[r2SCAN+rVV10] Ge2Se3 [#166]: volume = 22.1 Å³ per atom
[r²SCAN] NdBi2O4Br [P4/mmm]: volume = 18.2 Å³ per atom [experiment: volume = 17.78 Å³/atom (diffraction)]
[r²SCAN] LiIO3 [P63]: volume = 13.4 Å³ per atom [experiment: volume = 13.44 Å³/atom (diffraction)]
[r²SCAN] Ag2PdP2O7 [#15]: volume = 13.9 Å³ per atom [experiment: volume = 13.71 Å³/atom (293 K, diffraction)]
[r2SCAN+rVV10] Cu2HgSiTe2Se2 [#5]: volume = 24.8 Å³ per atom
[r²SCAN] InTe2O5F [C2221]: volume = 14.8 Å³ per atom [experiment: volume = 14.30 Å³/atom (293 K, diffraction)]
[r²SCAN] NaZnP [#129]: volume = 18.6 Å³ per atom
[r²SCAN] Na2Pd(SeO4)2 [P-1]: volume = 14.9 Å³ per atom [experiment: volume = 14.77 Å³/atom (193 K, diffraction)]
[r²SCAN] α-zinc borate phosphate: volume = 10.9 Å³ per atom [experiment: volume = 10.90 Å³/atom (diffraction)]
[r²SCAN] Sr2ScRuO6 [#225]: volume = 12.7 Å³ per atom
[r²SCAN] SrLaCuGaO5 [#8]: volume = 13.6 Å³ per atom
[r²SCAN] Y211 [#62]: volume = 13.7 Å³ per atom [experiment: volume = 13.67 Å³/atom (diffraction)]
[r²SCAN] CaMg5S6 [#12]: volume = 18.5 Å³ per atom
[r²SCAN] Ag2MgO4 [#88]: volume = 11.4 Å³ per atom
[r²SCAN] Sc3RuC4 [C2/m]: volume = 11.5 Å³ per atom [experiment: volume = 11.50 Å³/atom (293 K, diffraction)]
[r2SCAN+rVV10] CsNdTe2 [R-3m]: volume = 41.1 Å³ per atom [experiment: volume = 40.78 Å³/atom (diffraction)]
[r²SCAN] alpha-strontium pyrophosphate: volume = 14.4 Å³ per atom [experiment: volume = 14.34 Å³/atom (diffraction)]
[r²SCAN] calcium nitride hydride [#227]: volume = 15.9 Å³ per atom [experiment: volume = 16.28 Å³/atom (293 K, diffraction)]
[r²SCAN] fluorapatite (calcium fluoride phosphate): volume = 12.4 Å³ per atom [experiment: volume = 12.55 Å³/atom (diffraction)]
[r²SCAN] PtP2O6 [#53]: volume = 13.6 Å³ per atom
[r²SCAN] PrY3S6 [#11]: volume = 23.9 Å³ per atom
[r²SCAN] Ca4InO5 [#87]: volume = 14.0 Å³ per atom
[r²SCAN] KSr(CO3)F [P-6m2]: volume = 16.0 Å³ per atom [experiment: volume = 16.07 Å³/atom (293 K, diffraction)]
[r2SCAN+rVV10] BaYAgTe2S [#63]: volume = 29.0 Å³ per atom
[r2SCAN+U+rVV10] CoSb2O3Br2 [#2]: volume = 20.3 Å³ per atom
[r²SCAN] Mg3CdO4 [Cmmm]: volume = 10.3 Å³ per atom
[r²SCAN] TlP5 [Pmc21]: volume = 23.8 Å³ per atom [experiment: volume = 22.60 Å³/atom (diffraction)]
[r²SCAN] SrZrGeO5 [C2/c]: volume = 14.1 Å³ per atom
[r²SCAN] Sr2PtInO6 [#14]: volume = 13.2 Å³ per atom
[r²SCAN] Ba3SrO4 [#221]: volume = 20.4 Å³ per atom
[r2SCAN+U] SrCa3V4O12 [#6]: volume = 11.0 Å³ per atom
[r2SCAN+rVV10] LaHBr2 [#194]: volume = 25.4 Å³ per atom